B3LYP predicts that antifluorite dilithium sulfide has a volume per atom of 16 A^3/atom. When it is measured, the volume is 15.62 Å³/atom (diffraction).
PBE predicts that B2 NiGa (Pm-3m) has a volume per atom of 12 A^3/atom. Measurements on NiGa (Pm-3m) find a volume of 12.09 Å³/atom (diffraction).
HSE06 gives Na3MoO4Cl (P4/nmm) a volume per atom of 17 A^3/atom. Experiment gives it a volume of 16.66 Å³/atom (296 K, diffraction).
revPBE+D3 gives rhombohedral dibismuth triselenide (R-3m) a volume per atom of 28 A^3/atom. As measured, it has a volume of 28.38 Å³/atom (diffraction).
PBEsol predicts that rock-salt CaO (Fm-3m) has a bulk modulus B of 116 GPa. As measured, it has a bulk modulus of 105.9 GPa (polycrystal, 298 K, adiabatic).
CAM-B3LYP gives InF3 (R-3c) (on the r2SCAN structure) a computed band gap of 9.6 eV. As measured, it has a band gap of 8.2 eV.
HSE06 predicts that InPS4 (I-4) has an a of 5.789 Å and a c lattice constant of 9.104 Å. When InPS4 (I-4) is measured, a = 5.6, c = 9.02 Å (structure determination).
HSE06 gives 9R-barium ruthenium trioxide (R-3m) a volume per atom of 14 A^3/atom. Experiment gives it a volume of 13.78 Å³/atom (diffraction).
r2SCAN gives gadolinium hexaboride (GdB6) (Pm-3m) a rigidity modulus μ of the isotropic aggregate of 103 GPa, an isotropic Young's modulus of 259 GPa, an orientation-averaged Poisson's ratio of 0.259, a single-crystal elastic constant C11 of 489 GPa, a single-crystal elastic constant C12 of 23.9 GPa and a single-crystal elastic constant C13 of 23.9 GPa. As measured, GdB6 (Pm-3m) has a Young's modulus of 209 GPa (polycrystal, 96.7% dense), a C11 of 467 GPa (single crystal, 200 K, ultrasonic) and a C12 of 51 GPa (single crystal, 200 K, ultrasonic).
BEEF-vdW gives α-sodium iridate a volume per atom of 12 A^3/atom.
LAK predicts that monticellite (calcium magnesium orthosilicate) has a single-crystal elastic constant C33 of 238 GPa, a single-crystal elastic constant C44 of 64.2 GPa and a single-crystal elastic constant C66 of 54.2 GPa.
B3LYP predicts that HfAu (P4/nmm) has an a of 3.532 Å and a c lattice constant of 6.467 Å. In experiments on HfAu (P4/nmm), a = 3.46 Å (TiCu type (B11)).
LDA predicts that Heusler Co2TiSn (Fm-3m) has a heat of formation of -0.4 eV per atom. In the lab, it shows a formation enthalpy of -154 kJ/mol (powder, 298 K, high-temperature direct synthesis calorimetry).
BLYP predicts that chalcopyrite CuGaS2 (I-42d) has a computed band gap of 0.4 eV. As measured, it has a band gap of 2.4 eV (chalcopyrite, direct).
revPBE predicts that wulfenite (PbMoO4) (I41/a) has a single-crystal elastic constant C33 of 72.3 GPa, a single-crystal elastic constant C44 of 17.8 GPa and a single-crystal elastic constant C66 of 24.3 GPa. In the lab, it shows a C33 of 92 GPa (ultrasound velocities), a C44 of 26.4 GPa (experiment of Gabrielyan 1975) and a C66 of 33.7 GPa (wulfenite, 298 K).
HSE06 predicts that AlB2-type zirconium boride (P6/mmm) has a single-crystal elastic constant C33 of 469 GPa, a single-crystal elastic constant C44 of 272 GPa and a single-crystal elastic constant C66 of 276 GPa. In experiments on it, the C33 is 436 GPa (single crystal, 300 K, rectangular parallelepiped resonance), the C44 is 247.5 GPa (single crystal, 300 K) and the C66 is 255.4 GPa (single crystal, 300 K, rectangular parallelepiped resonance).
BEEF-vdW predicts that magnesium aluminium oxide spinel (Fd-3m) has a computed band gap of 5.3 eV.
HSE06+D3 predicts that rock-salt calcium monosulfide (Fm-3m) has a computed band gap of 3.3 eV. Experimentally, it has a band gap of 4.4 eV (indirect).
rVV10 gives L21 Co2TiAl a heat of formation of -0.6 eV per atom. As measured, it has a formation enthalpy of -220 kJ/mol (powder, 298 K, high-temperature direct synthesis calorimetry).
r2SCAN+D4 gives α-quartz-type gallium(III) arsenate a bulk modulus B of 40 GPa.
r2SCAN+rVV10 predicts that A15 vanadium-gallium has a volume per atom of 14 A^3/atom.
revPBE+D3 gives zirconium triselenide (ZrSe3) (P21/m) an a of 5.296 Å, a b-axis length of 3.690 Å, a c lattice constant of 9.171 Å and a ∠(a, c) of 97.35 deg. Measurements on ZrSe3 (P21/m) find a = 5.415, b = 3.753 Å (monoclinic quasi-1D ZrSe3, 300 K, powder XRD, on the paper's own axes).
revPBE+D3 gives phenacite-type lithium orthomolybdate a heat of formation of -2.1 eV per atom. In experiments on it, the formation enthalpy is -1520 kJ/mol (298.15 K, National Bureau of Standards evaluation of thermochemical measurements).
r2SCAN gives KCN (Pmmn) a heat of formation of -0.4 eV per atom. Experiment gives KCN (Fm-3m) a formation enthalpy of -113 kJ/mol, or -0.3904 eV/atom (298 K).
HSEsol predicts that perchlorate of potash (KClO4) (Pnma) has a low-frequency dielectric constant of 7. Measurements on it find a static permittivity of 5.9 (298 K, at 2 MHz).
B3LYP predicts that L12 Mn3Ir (Pm-3m) has a spin moment at the Mn site of 4.17 μB. In the lab, it shows an ordered moment of 2.6 μB (L12 (AuCu3 type), for Mn).
G0W0 from PBE gives Zn2MoO4(TeO3) (P21) (using the r²SCAN-relaxed structure) a computed Eg^dir of 5.61 eV.
HSEsol gives δ-Y2S3 (P21/m) an a of 10.107 Å, a b-axis length of 3.991 Å, a c lattice constant of 17.411 Å and a ∠(a, c) of 98.69 deg.
r2SCAN+rVV10 gives ZrTe3O8 (Ia-3) a heat of formation of -1.8 eV per atom.
vdW-DF2 predicts that hcp dysprosium (P63/mmc) has a compressional wave velocity vp of 2.97 km/s, a speed of sound (shear) of 1.69 km/s and a θD of 174 K. When it is measured, the longitudinal speed of sound is 2960 m/s (hcp, 293 K), the transverse speed of sound is 1720 m/s and the Debye temperature is 183 K (low-temperature limit).
LDA gives aluminium trichloride (AlCl3) (C2/m) an a of 5.845 Å, a b-axis length of 10.117 Å, a c lattice constant of 5.988 Å and a ∠(a, c) of 108.41 deg. Experiment gives AlCl3 (C2/m) a = 5.914, b = 10.234, c = 6.148 Å (diffraction structure refinement, on the paper's own axes).
LC-ωPBE gives Li2MoO3(TeO3) (P21/c) (on the r2SCAN structure) a computed Eg^dir of 9.65 eV.